First-principles data

## CsBeAl2SbTe3 [C2221, orthorhombic]
HSE06+D3 results
calculated energy gap: 1.91 eV

## tungsten pentoxide [P-1, triclinic]
r²SCAN results
calculated density: 9.14 g/cc
atomization energy per atom: 6.52 eV/atom
total DOS at the Fermi energy: 0.177 per eV per atom

## SrCa3O4 [Pm-3m]
HSEsol results
calculated lowest direct bandgap: 4.88 eV
calculated density: 3.94 g/cc
energy above the lowest-energy combination of other phases: 43 meV per atom

## Te7O6F30 [P-1, triclinic]
r²SCAN+rVV10 results
calculated energy gap: 3.56 eV

## Na3VSe4 [P-421c], (101) surface, slab: large
the study of adsorption in HSE06+D4 (starting from r²SCAN+rVV10's structures) results
H adsorption energy (HSE06+D4): -0.03 eV

## B20 osmium monosilicide, compare: mixture
RPBE results
V_0 (RPBE): 13.90 Å³ per atom
formation energy computed using the RPBE functional: -0.331 eV/atom
expt.: volume = 13.22 Å³/atom (diffraction), formation enthalpy = -65.2 kJ/mol (298 K)

## Ni2Th13O24 [P4/mmm, tetragonal], species: H2 O2
r²SCAN results
negative of the reaction energy for H2 uptake: 1.12 eV per molecule
H2 uptake by weight in the first reaction step: 0.06 %
negative of the reaction energy for O2 uptake: 11.40 eV per molecule
O2 uptake by weight in the first reaction step: 0.9 %

## Ba3(AsO4)2 [R-3m]
HSE06's gap, shifted by Allen-Heine-Cardona theory (r²SCAN) and a learned potential's expansion (of a structure that only it relaxed) results
renormalized bandgap at room temperature with phonons from r²SCAN: 5.21 eV

## manganese(III) oxide [Pbcn, orthorhombic], (211) surface
r²SCAN results
surface energy σ: 0.93 J m-2

## metatelluric acid [P21/c, monoclinic], scheme: MBD, parts: layers
HSE06 without dispersion (on r²SCAN+rVV10's structures) results
HSE06 interlayer binding energy without van der Waals correction: -0.4 meV/Å^2

## Nb4PtZn2 [Cmmm, orthorhombic], (001) surface
r²SCAN results
surface energy σ: 2.32 J m-2

## zinc oxide [F-43m, cubic]
r²SCAN+rVV10 results
E_f: -1.66 eV/atom
expt.: ZnO (hexagonal, P63mc): formation enthalpy = -348 kJ/mol (293 K)